## Sn3Si3N8 (space group Pm, monoclinic), Bi on the Si site (Bi_{Si}) (site 2 of 3), 1 in 6
AM05 results
remark: doubtful
net spin magnetisation per cell: 0.428 μB
max. atomic spin moment m_s: 0.073 μB

## NiCuAl2 (space group P4/mmm, tetragonal)
DFT-LDA results
E_form: -0.5 eV atom⁻¹

## SrGa4 (space group I4/mmm)
DFT (PBEsol) results
mean atomic volume: 21 A^3/atom
experiment: volume 21.19 Å³/atom (diffraction)

## In2GaN3 (space group P3m1, trigonal)
DFT (PBEsol) results
mean atomic volume: 14 A^3/atom

## Ta2NbC3 (space group C2/m, monoclinic)
DFT (PBEsol) results
DOS near E_F (about ±0.4 eV): 0.319 states/eV per atom

## Sn2PbCdZnSe5 (space group Cm, monoclinic)
PET-OMat-S (machine-learned potential) results
remark: doubtful: the cell and its end members may not have kept one structure
energy of mixing ΔE_mix (reference states: Pb3CdZnSe5 and Sn3CdZnSe5, both in space group Cm): -0.242 meV atom⁻¹

## AgP2(001) surface (space group P2_1/c, monoclinic), 14.2 Å film
DFT (PBE) results
remark: doubtful: it includes the strain energy of another functional's geometry
surface energy: 1.0 J m-2

## Bi2Sb2SeTe5 (space group C2/m, monoclinic), 2D form, 2 layers
rev-vdW-DF2 results
calculated min. direct gap: 0.444 eV